[DFT-LDA] H₂As₂ZrO₆ in P3̄m1, trigonal: electron effective mass m* = 0.68 m_e
[evGW0@r²SCAN] LiSn₂Br₅ in P1̄, triclinic, lattice fixed to that of LiSn₂Cl₅: computed band gap = 2.71 eV
[HISS] La₃MoO₆ in R3̄, rhombohedral (remark: not the ground state): maximum local spin moment = 2.096 Bohr magnetons
[HSE06 hybrid DFT] Cd₃Zn₂Se₂Te₃ in R3m, rhombohedral, biaxially strained by +0.75% in the (0001) plane: computed band gap = 1.22 eV
[DFT-LDA] Sr₄ZnIn in P4/mmm, tetragonal (remark: without LO-TO splitting): highest phonon wavenumber at q = 0 (without LO–TO splitting) = 134 1/cm
[DFT-LDA] MgAlGaO4 in Imma: computed minimum direct energy gap = 3.411 eV
[PET-OMat-S+D3(BJ) (machine-learned potential)] KLiSe in P4/nmm, tetragonal: cell volume per atom = 23.3 Å³/atom; vs experiment: volume 24.62 Å³/atom (diffraction)
[DFT-LDA] InGa₂BP₄ in Cm, monoclinic (remark: doubtful: it includes the strain energy of another functional's geometry): E_f = -0.18 eV atom⁻¹
[PET-OMat-S (machine-learned potential)] WNi6In in P4/mmm: VRH shear modulus G = 76.90 GPa, Young's modulus (Voigt–Reuss–Hill average) = 202.8 GPa, elastic modulus C11 = 264.1 GPa, elastic modulus C12 = 151.7 GPa, elastic modulus C13 = 148.5 GPa, elastic modulus C33 = 250.2 GPa
[HSE06 hybrid DFT] Heusler MnCo2Sb in Fm-3m: computed band gap = 0.00 eV
[HSEsol+SOC] Cs2LiTlCl6 in Fm-3m: computed minimum direct energy gap = 2.749 eV
[DFT-LDA] Sr₂Ag in I4/mmm, tetragonal: E_f = -0.17 eV atom⁻¹